Calculated properties

Q: What does HSE06, on the structure from r²SCAN+rVV10 give for TlAu(SeO<sub>4</sub>)<sub>2</sub> [C2/m, no. 12]?
A: The electronic permittivity in HSE06 is 3.78.

Task: estimate the Boltzmann equation in r²SCAN+rVV10 result for 1T-stannic selenide (temperature: 300).
Answer: mean lattice thermal conductivity at 300 K by the Boltzmann equation in r2SCAN 7.00 W/(m K), lattice thermal conductivity in its worst direction at 300 K by the Boltzmann equation in r2SCAN 1.53 W/(m K), ratio of the lattice thermal conductivity in r2SCAN with dispersion forces at 300 K in the best direction to that in the worst 6.4, mean width of the phonons, as a share of their frequency, in r2SCAN with dispersion forces at 300 K 1.5 % and share of the lattice thermal conductivity that is tunnelling between modes at 300 K by the Boltzmann equation in r2SCAN 1 %
In experiments on SnSe2 (P-3m1), the thermal conductivity is 6.9 W/(m K) (single crystal, in the basal plane, 300 K, laser flash).

Task: estimate the DFT (r2SCAN) result for KTeF5 [Pbcm].
Answer: computed band gap 5.95 eV

Task: estimate the hybrid DFT (HSE06) result for radium bismuth niobium oxide (Ra<sub>2</sub>BiNbO<sub>6</sub>) [I4/m, no. 87].
Answer: computed band gap 3.37 eV